Computed values

Q: What does r²SCAN give for neutral interstitial N (N_i) in Al2 N1 P1 (space group Pmn21, orthorhombic) (32-atom simulation cell)?
A: The calculated largest Eg near the Fermi energy is 0.622 eV and the calculated highest occupied to lowest unoccupied eigenvalue gap is 0.000 eV.

Task: estimate the DD-r²SCANH result for La2W2O9 (lanthanum tungsten oxide) (space group P-1, triclinic).
Answer: calculated largest Eg near the Fermi energy 5.455 eV and calculated highest occupied to lowest unoccupied eigenvalue gap 5.455 eV

Q: What does DD-PBE0 give for the neutral As vacancy (VAs) (site 3 of 4) in Al3 As2 P1 (space group Pm, monoclinic) (48-atom simulation cell)?
A: The calculated largest Eg near the Fermi energy is 0.945 eV, the calculated highest occupied to lowest unoccupied eigenvalue gap is 0.728 eV, the total spin magnetic moment of the cell is 1 Bohr magnetons and the maximum spin magnetic moment on a single atom is 0.067 Bohr magnetons.

Q: What does HSE give for a Cu-on-Pb substitution (CuPb) (site 2 of 3) in Pb6 S1 Te5 (space group P-3m1, trigonal) (substitution level 1/24)?
A: The calculated largest Eg near the Fermi energy is 0.913 eV and the calculated highest occupied to lowest unoccupied eigenvalue gap is 0.000 eV.

Q: What does r²SCANh give for a Ti-on-Sr substitution (TiSr) in SrSiO3 (strontium metasilicate) (space group Pm-3m, cubic) (substitution level 1/8) (remark: doubtful)?
A: The calculated largest Eg near the Fermi energy is 3.029 eV, the calculated highest occupied to lowest unoccupied eigenvalue gap is 1.894 eV, the total spin magnetic moment of the cell is 2 Bohr magnetons and the maximum spin magnetic moment on a single atom is 1.710 Bohr magnetons.

Q: What does N12 give for a Zn-on-Al substitution (ZnAl) (site 2 of 2) in Al2 P1 Sb1 (space group Pmc21, orthorhombic) (substitution level 1/16)?
A: The calculated largest Eg near the Fermi energy is 0.763 eV and the calculated highest occupied to lowest unoccupied eigenvalue gap is 0.000 eV.

Task: estimate the r²SCAN result for Cu substituting for Mg in Mg2HgZnSe4 (space group I-42m) (1 in 8).
Answer: calculated largest Eg near the Fermi energy 1.221 eV and calculated highest occupied to lowest unoccupied eigenvalue gap 0.000 eV

Q: What does r²SCAN+D3(BJ)-ATM give for the neutral In vacancy (VIn) (site 2 of 3) in As2 In3 P1 (space group P21, monoclinic) (24-atom simulation cell)?
A: The calculated largest Eg near the Fermi energy is 0.562 eV and the calculated highest occupied to lowest unoccupied eigenvalue gap is 0.000 eV.
Experiment gives undoped As2 In3 P1 (alloy, F-43m) a band gap of 0.7 eV (0 K, transmission edge and photoluminescence).

Task: estimate the HSE result for neutral interstitial Pb (Pb_i) in PbSe2 (lead diselenide) (space group Pnnm, orthorhombic) (24-atom simulation cell).
Answer: calculated largest Eg near the Fermi energy 1.126 eV and calculated highest occupied to lowest unoccupied eigenvalue gap 1.126 eV

Q: What does mBEEF give for Na3 Nb1 S2 Se2 (space group Fmm2, orthorhombic)?
A: The calculated largest Eg near the Fermi energy is 1.798 eV and the calculated highest occupied to lowest unoccupied eigenvalue gap is 1.798 eV.

Task: estimate the HSE result for an O-on-N substitution (ON) (site 2 of 3) in Mg3CrN4 (magnesium chromium nitride) (space group Pmn21, orthorhombic) (substitution level 1/16).
Answer: calculated largest Eg near the Fermi energy 2.020 eV, calculated highest occupied to lowest unoccupied eigenvalue gap 2.020 eV, total spin magnetic moment of the cell 1 Bohr magnetons and maximum spin magnetic moment on a single atom 0.875 Bohr magnetons

Task: estimate the TASK result for andalusite (Al2SiO5).
Answer: calculated largest Eg near the Fermi energy 7.670 eV and calculated highest occupied to lowest unoccupied eigenvalue gap 7.670 eV
In experiments on it, the band gap is 9.2 eV (andalusite, 300 K, normal-incidence specular reflectance).

Q: What does revPBE0 give for K2OsO2Cl4 (space group I4/mmm)?
A: The calculated largest Eg near the Fermi energy is 4.245 eV and the calculated highest occupied to lowest unoccupied eigenvalue gap is 4.245 eV.

Q: What does HSE give for a Ge-on-In substitution (Ge_In) (site 2 of 2) in monoclinic indium vanadate (space group C2/m, monoclinic) (substitution level 1/4)?
A: The calculated largest Eg near the Fermi energy is 1.796 eV, the calculated highest occupied to lowest unoccupied eigenvalue gap is 1.159 eV, the total spin magnetic moment of the cell is 1 Bohr magnetons and the maximum spin magnetic moment on a single atom is 0.198 Bohr magnetons.

Task: estimate the LDA result for a La-on-Y substitution (LaY) in Y3BiO6 (yttrium bismuth oxide) (space group R-3, rhombohedral) (substitution level 1/12).
Answer: calculated largest Eg near the Fermi energy 2.754 eV and calculated highest occupied to lowest unoccupied eigenvalue gap 2.754 eV

Task: estimate the evGW0@r²SCAN result for an O-on-F substitution (OF) (next to 8 F, 1 La, 1 Na and 2 Sr) in NaSrLaF6 (sodium strontium lanthanum fluoride) (space group P3, trigonal) (doped with 8.33% oxygen) (remark: doubtful).
Answer: calculated largest Eg near the Fermi energy 5.922 eV

Q: What does HSE give for an As-on-Se substitution (AsSe) (next to 3 K, 2 Sr and 1 Th) in K2SrThSe4 (potassium strontium thorium selenide) (space group P2/m, monoclinic) (substitution level 1/16) (remark: doubtful)?
A: The calculated largest Eg near the Fermi energy is 1.134 eV.

Task: estimate the LDA result for a N-on-O substitution (NO) (site 2 of 4) in CuSeO4 (copper selenate) (space group P-1, triclinic) (substitution level 1/24) (remark: doubtful).
Answer: calculated largest Eg near the Fermi energy 1.456 eV and calculated highest occupied to lowest unoccupied eigenvalue gap 0.132 eV

Task: estimate the LDA result for Ca1 P1 S3 (space group P21/c, monoclinic).
Answer: calculated largest Eg near the Fermi energy 2.943 eV and calculated highest occupied to lowest unoccupied eigenvalue gap 2.943 eV

Task: estimate the r²SCANh result for alpha-Cu3V2O8 (space group P-1).
Answer: calculated largest Eg near the Fermi energy 2.130 eV, calculated highest occupied to lowest unoccupied eigenvalue gap 2.130 eV and maximum spin magnetic moment on a single atom 0.744 Bohr magnetons
Measurements on it find a band gap of 2.18 eV (powder, diffuse reflectance).

Q: What does HSE give for SrCaPb2Te4 (strontium calcium lead telluride) (space group P2/m, monoclinic)?
A: The calculated largest Eg near the Fermi energy is 2.059 eV and the calculated highest occupied to lowest unoccupied eigenvalue gap is 2.059 eV.

Task: estimate the HSE result for an Ag-on-Hg substitution (AgHg) (site 2 of 2) in BeHg3Te4 (beryllium mercury telluride) (space group Amm2, orthorhombic) (substitution level 1/12).
Answer: calculated largest Eg near the Fermi energy 0.613 eV and calculated highest occupied to lowest unoccupied eigenvalue gap 0.000 eV

Q: What does HSE give for an Al-on-Ga substitution (AlGa) in InGaO3 II (doped with 25% aluminum)?
A: The calculated largest Eg near the Fermi energy is 3.328 eV and the calculated highest occupied to lowest unoccupied eigenvalue gap is 3.328 eV.
Experiment gives undoped InGaO3 (β-Ga2O3 type, C2/m) a band gap of 3.3 eV (approximate).

Q: What does ωB97X give for RbCrI3 (space group P-1) (remark: doubtful: the result may have an error that comes from the set-up or the analysis)?
A: The calculated largest Eg near the Fermi energy is 6.195 eV.